Compound & Symmetry & System & Theory & Remark & Result & expt. \\
\hline
CoAuCu & #156 & +2% isotropic strain within the (11-20) plane & r2SCAN & - & net magnetic moment μ 0.65 μB per atom & - \\
Ca3SeSi3 & #65 & - & TPSS & doubtful: it includes the strain energy of another functional's geometry & formation energy per atom -0.49 eV atom⁻¹ & - \\
GaAlPSb & Pmm2 & - & PET-OMAD-S (machine-learned potential) & - & formation energy per atom -0.24 eV atom⁻¹ & - \\
Ba3Lu4O9 & #146 & shear strain of +1.5% between the [1-100] and [0001] directions & HSE06 & - & calculated energy gap 5.00 eV & unstrained Ba3Lu4O9 (R3): band gap 5.64 eV (powder, diffuse reflectance) \\
wurtzite-derived ZnSiN2 & - & shear strain of +3.6% between the [001] and [100] directions & r2SCAN & - & mean nearest-neighbour (NN) spacing 1.811 angstrom; shortest N nearest-neighbour distance 1.732 angstrom; distance from N to its farthest first-shell neighbor 1.754 angstrom & - \\
RuPdGaAl & #216 & - & optB88-vdW & - & mean density of states in a window of roughly ±0.2 eV centred on E_F 0.408 states/eV per atom; average v_F 4.695 10⁵ m/s & - \\
V3Al & #123 & -2.4% isotropic strain within the (100) plane & HSE06 & - & calculated energy gap 0.00 eV & unstrained V3Al (A15, Pm-3n): band gap 0 eV (a metal, no gap) \\
Sc3Pt2Sn3 & #189 & - & HSE06 & - & mean density of states in a window of roughly ±0.2 eV centred on E_F 0.345 states/eV per atom & - \\
Pt4Cd & #166 & - & PET-OMAD-S (machine-learned potential) & - & shear modulus (VRH average) 47.98 GPa; polycrystalline Young's modulus (Hill) 134.1 GPa; second-order elastic constant C11 290.8 GPa; second-order elastic constant C12 174.9 GPa; second-order elastic constant C13 180.6 GPa; second-order elastic constant C33 313.8 GPa & - \\
Sc3NiIn2 & #123 & - & HSE06 & - & calculated energy gap 0.00 eV & - \\
Ba3Mg3Sb2AsH3 & #146 & - & r2SCAN & - & atomic volume 24.8 Å3/atom & - \\
WTiPd4 & #123 & - & WC & - & mean density of states in a window of roughly ±0.2 eV centred on E_F 0.826 states/eV per atom & - \\
NiAs-type ScTe & P63/mmc & +1% uniaxial strain along [1-100] & LDA & - & lowest q = 0 optical phonon frequency ν_opt (minus sign if imaginary) 124.1 cm-1 & - \\
ScSb3STe5 & R3m & - & optB88-vdW & doubtful: the gap is so narrow that the bands may be inverted & CBM effective mass 0.12 m₀ & - \\
CaPb2SnTe4 & #10 & ε_[001] = -1.2%, uniaxial & PET-OMat-S (machine-learned potential) & - & strain energy 0.600 meV/atom; σ_uniaxial (tensile > 0) -0.458 GPa & - \\
Mn2Ge & #194 & +0.5% isotropic strain within the (0001) plane & r2SCAN & - & perpendicular strain ε_⊥ along the (0001) normal -0.091 % & - \\
ordered In0.5Al0.5ScSb2 & #160 & - & r2SCAN & - & CBM effective mass 1.64 m₀ & - \\
MgAgAs-type LuNiSb & - & P = 4 GPa & r2SCAN & - & atomic volume 19.4 Å3/atom & LuNiSb (F-43m) at ambient pressure: volume 20.04 Å³/atom (diffraction) \\
CuAu-ordered Al0.5Ga0.5N & - & superlattice, 1/1 stacking & PET-OMat-S (machine-learned potential) & - & average lattice thermal conductivity at 300 K 121.4 W/(m·K); in-plane (⊥ c) lattice thermal conductivity at 300 K 133.9 W/(m·K); κ_ph ∥ c at 300 K 96.57 W/(m·K); directionally averaged lattice thermal conductivity at 300 K without isotope scattering 129.6 W/(m·K) & - \\
2Ha-TaSe2 & - & - & rev-vdW-DF2 & - & lowest q = 0 optical phonon frequency ν_opt (minus sign if imaginary) 13.74 cm-1 & - \\
Zr3Nb3Ir2 & #25 & - & PBEsol & - & mean density of states in a window of roughly ±0.2 eV centred on E_F 0.822 states/eV per atom; shear modulus (VRH average) 64.06 GPa; polycrystalline Young's modulus (Hill) 173.0 GPa; VRH Poisson's ratio 0.350; polycrystalline P-wave velocity 5.044 km s⁻¹; aggregate shear-wave velocity V_S 2.423 km s⁻¹ & - \\
TiPt2Cu & #139 & - & PET-OMAD-S (machine-learned potential) & - & incompressibility 211 GPa & - \\
NbMo3 & #71 & - & HSE06 & - & formation energy per atom -0.10 eV atom⁻¹ & - \\
Cu2CdZrS2Se2 & Fmm2 & - & HISS & doubtful & harmonic average of the effective mass of holes over crystal directions 1.032 m₀ & - \\
TiO2 & #160 & constrained to the MoO2 lattice & rVV10 & without LO-TO splitting & highest-frequency Γ mode without LO–TO splitting 719 cm-1 & unstrained TiO2 (rutile, P42/mnm): highest zone-centre phonon 826 cm⁻¹ (Raman) \\
CuAl6 & C2/m & - & LDA & - & atomic volume 15.1 Å3/atom & - \\
TaTiC & #157 & - & SevenNet-0 (machine-learned potential) & - & shear modulus (VRH average) 68.83 GPa; polycrystalline Young's modulus (Hill) 187.2 GPa; second-order elastic constant C11 317.1 GPa; second-order elastic constant C12 186.5 GPa; second-order elastic constant C13 176.4 GPa; second-order elastic constant C33 298.9 GPa & - \\
ordered Zr0.5Ti1.5BS & #156 & - & PBEsol & - & intrinsic resistivity at 300 K 30.0 micro-ohm cm & - \\
ScTiAuGa & #99 & - & r2SCAN & - & intrinsic resistivity at 300 K 40.8 micro-ohm cm & - \\
Co3Ge & #139 & - & r2SCAN & doubtful & atomic volume 11.2 Å3/atom & - \\
RuGa2Al6 & #189 & - & HSE06 & - & calculated energy gap 0.00 eV & - \\
Pt5Au & P4/mmm & +1.2% biaxial strain in the (001) plane & r2SCAN & without LO-TO splitting & highest-frequency Γ mode without LO–TO splitting 183 cm-1 & - \\